{"formula": "trigonal TaMoCS", "sg": "P3m1", "xc": "PBEsol", "compression modulus [GPa]": 258}
{"formula": "zinc-blende GaP", "case": "biaxially strained by +0.8% in the (001) plane", "experimental value": "unstrained GaP (F-43m): bulk modulus = 88.7 GPa", "xc": "PBEsol", "compression modulus [GPa]": 82}
{"formula": "tetragonal InAl₂N₂Sb", "sg": "I4̄m2", "xc": "PBEsol", "compression modulus [GPa]": 104}
{"formula": "HgF2", "sg": "Fm-3m", "experimental value": "bulk modulus = 94.4 GPa (powder, high-pressure X-ray diffraction)", "xc": "optB88-vdW", "compression modulus [GPa]": 90}
{"formula": "Al", "sg": "Fm-3m", "experimental value": "bulk modulus = 75.2 GPa", "xc": "PBE", "compression modulus [GPa]": 79}
{"formula": "Ag3Sn", "sg": "Pm-3m", "xc": "PET-OMAD-S (machine-learned potential)", "compression modulus [GPa]": 109}
{"formula": "tetragonal NaAgCl₂", "sg": "P4/mmm", "xc": "LDA", "compression modulus [GPa]": 51}
{"formula": "B2 CoAl", "experimental value": "bulk modulus = 162 GPa (CsCl type)", "xc": "PBE", "compression modulus [GPa]": 180}
{"formula": "rock-salt HfC", "experimental value": "bulk modulus = 242 GPa (room-temperature experiment of Brown et al. 1966)", "xc": "PBE", "compression modulus [GPa]": 241}
{"formula": "villiaumite (NaF)", "case": "at p = 4.5 GPa", "experimental value": "NaF (rock salt, Fm-3m) at ambient pressure: bulk modulus = 48.53 GPa (295 K, adiabatic, from single-crystal constants, ultrasonic pulse)", "xc": "PBEsol", "compression modulus [GPa]": 70}
{"formula": "trigonal Sn₃Se₂Te", "sg": "P3̄m1", "xc": "PBEsol", "compression modulus [GPa]": 53}
{"formula": "wurtzite GaN", "sg": "P63mc", "experimental value": "bulk modulus = 193 GPa (hexagonal, isotropic Voigt average from measured single-crystal stiffnesses)", "xc": "PBEsol", "compression modulus [GPa]": 189}
{"formula": "tetragonal WMoCuAl₅", "sg": "P4/mmm", "xc": "PBEsol", "compression modulus [GPa]": 160}
{"formula": "A15 Mo₃Si", "xc": "PBEsol", "compression modulus [GPa]": 269}
{"formula": "zincblende MgTe", "xc": "PBEsol", "compression modulus [GPa]": 36}
{"formula": "trigonal GaBP₂", "sg": "P3m1", "xc": "PET-OMAD-S (machine-learned potential)", "compression modulus [GPa]": 107}
{"formula": "sudburyite (PdSb)", "sg": "P6₃/mmc", "xc": "PBEsol", "compression modulus [GPa]": 122}
{"formula": "Ti3AlB", "sg": "Pm-3m", "xc": "PBEsol", "compression modulus [GPa]": 137}
{"formula": "tetragonal NbP", "sg": "I4₁md", "experimental value": "bulk modulus = 207 GPa (synchrotron XRD in a diamond anvil cell)", "xc": "PBEsol", "compression modulus [GPa]": 203}
{"formula": "tetragonal ZrAu₂", "sg": "I4/mmm", "xc": "PBEsol", "compression modulus [GPa]": 168}
{"formula": "BeHgS2", "sg": "P-4m2", "xc": "PBEsol", "compression modulus [GPa]": 76}
{"formula": "tetragonal NiAgRh₂", "sg": "I4/mmm", "xc": "PBEsol", "compression modulus [GPa]": 212}
{"formula": "cubic CsAu", "sg": "Pm3̄m", "case": "biaxially strained by -0.5% in the (001) plane", "xc": "PBEsol", "compression modulus [GPa]": 16}
{"formula": "rock-salt MgO", "case": "biaxially strained by -1.5% in the (001) plane", "experimental value": "unstrained MgO (cubic, Fm-3m): bulk modulus = 160 GPa", "xc": "PBEsol", "compression modulus [GPa]": 171}
{"formula": "rhombohedral ordered Sc₀.₅Al₀.₅N", "sg": "R3m", "xc": "PET-OMAD-S (machine-learned potential)", "compression modulus [GPa]": 163}
{"formula": "cubic Sr₃SnTe₄", "sg": "Pm3̄m", "xc": "PBEsol", "compression modulus [GPa]": 37}
{"formula": "tetragonal TiTa₂Al", "sg": "P4/mmm", "xc": "PBEsol", "compression modulus [GPa]": 163}
{"formula": "orthorhombic CoB", "sg": "Pnma", "xc": "PET-OMAD-S (machine-learned potential)", "compression modulus [GPa]": 319}
{"formula": "cubic ordered LaAs₀.₂₅P₀.₇₅", "sg": "Pm3̄m", "xc": "LDA", "compression modulus [GPa]": 80}
{"formula": "beta-Li₃Sb", "xc": "PBEsol", "compression modulus [GPa]": 34}
{"formula": "CdZn3O4", "sg": "P-43m", "xc": "PBE+D3(BJ)", "compression modulus [GPa]": 155}
{"formula": "alpha-GeTe", "sg": "R3m", "case": "at p = 2 GPa", "experimental value": "GeTe (rhombohedral, R3m) at ambient pressure: bulk modulus = 38.7 GPa (ceramic, 300 K, derived from ultrasonic sound velocities)", "xc": "PBEsol", "compression modulus [GPa]": 56}